ilmenite NaSbO3 (space group R-3) was studied in PBEsol, where its a equals 5.335 Å, its c-axis length equals 16.02 Å, its ρ equals 4.863 g/cc and its ⟨dNN⟩ equals 2.063 Å. As measured, NaSbO3 (R-3) has a = 5.301, c = 15.932 Å (X-ray diffraction) and a density of 4.95 g/cm³ (brizziite, calculated from X-ray cell).

NbVN2 (space group P4/mmm) was studied in PBEsol, where its a equals 3.012 Å, its c-axis length equals 4.235 Å, its ρ equals 7.429 g/cc and its ⟨dNN⟩ equals 2.118 Å.

HfSnCl8 (space group P2) was studied in PBE+D3(BJ), where its a equals 6.186 Å, its b lattice parameter equals 7.342 Å, its c-axis length equals 6.321 Å, its ρ equals 3.538 g/cc, its ⟨dNN⟩ equals 2.393 Å and its β (conventional cell) equals 108.3 deg.

Hf2ZrTiO8 (space group Pmm2) was studied in PBE, where its a equals 3.558 Å, its b lattice parameter equals 3.565 Å, its c-axis length equals 10.47 Å, its ρ equals 7.799 g/cc and its ⟨dNN⟩ equals 2.034 Å.

Ti2TaAl3 (space group Pmmm) (+3% biaxial strain in the (100) plane) was studied in PBEsol, where its a equals 2.770 Å, its b lattice parameter equals 4.178 Å, its c-axis length equals 8.649 Å, its ρ equals 5.934 g/cc, its ⟨dNN⟩ equals 2.770 Å and its minimum first-shell coordination distance d_min of Ta equals 2.770 Å.

NaLiTaNbO6 (space group R3) was studied in PBEsol, where its a equals 5.335 Å, its c-axis length equals 13.76 Å, its ρ equals 5.870 g/cc and its ⟨dNN⟩ equals 1.975 Å.

VNbO4 (space group P-4m2) was studied in PBE, where its a equals 3.454 Å, its c-axis length equals 5.162 Å, its ρ equals 5.605 g/cc and its ⟨dNN⟩ equals 1.971 Å.

Within PBE+D3(BJ), Ga4Te2SeS (space group P3m1) is found to have an a of 3.899 Å, a c-axis length of 16.14 Å, a ρ of 5.041 g/cc and a ⟨dNN⟩ of 2.500 Å.

CoCu3 (space group R-3m) was studied in PBE, where its a equals 2.526 Å, its c-axis length equals 25.22 Å, its ρ equals 8.921 g/cc and its ⟨dNN⟩ equals 2.526 Å.

TaWRu3Co3 (space group P4mm) (+1.5% biaxial strain in the (001) plane) was studied in r2SCAN, where its a equals 3.798 Å, its c-axis length equals 7.305 Å, its ρ equals 13.31 g/cc, its ⟨dNN⟩ equals 2.596 Å, its minimum first-shell coordination distance d_min of W equals 2.605 Å and its first-shell W bond distance (max.) equals 2.686 Å.

Within PBE, LiAg2Ge (space group Fm-3m) is found to have an a of 6.431 Å, a ρ of 7.376 g/cc and a ⟨dNN⟩ of 2.785 Å. When it is measured, a = 6.326 Å (diffraction).

Within PBEsol, CsRbClI (space group P4mm) (-3.6% biaxial strain in the (001) plane) is found to have an a of 4.811 Å, a c-axis length of 7.866 Å, a ρ of 3.473 g/cc, a ⟨dNN⟩ of 3.294 Å, a minimum first-shell coordination distance d_min of Rb of 3.152 Å and a first-shell Rb bond distance (max.) of 3.455 Å.

Within r2SCAN, Zr3Bi (space group P6_3/mmc) is found to have an a of 6.347 Å, a c-axis length of 5.271 Å, a ρ of 8.717 g/cc and a ⟨dNN⟩ of 3.134 Å.

Within PBEsol, a 2D form of Sn3GeSSe7 is found to have an a of 3.725 Å, a b lattice parameter of 12.88 Å, a ⟨dNN⟩ of 2.609 Å and a thickness between the outermost atoms of 3.302 Å.

A 2D form of TaSnS4 (+1.5% uniaxial strain in its plane, at right angles to a shortest lattice vector) was studied in PBEsol, where its a equals 3.489 Å, its b lattice parameter equals 6.523 Å, its ⟨dNN⟩ equals 2.483 Å, its thickness between the outermost atoms equals 2.855 Å, its minimum first-shell coordination distance d_min of S equals 2.456 Å and its first-shell S bond distance (max.) equals 2.654 Å.

Within PBEsol, SnGeSi2O8 (space group Pm) is found to have an a of 4.363 Å, a b lattice parameter of 2.870 Å, a c-axis length of 8.894 Å, a ρ of 5.599 g/cc, a ⟨dNN⟩ of 1.835 Å and a β (conventional cell) of 90.09 deg.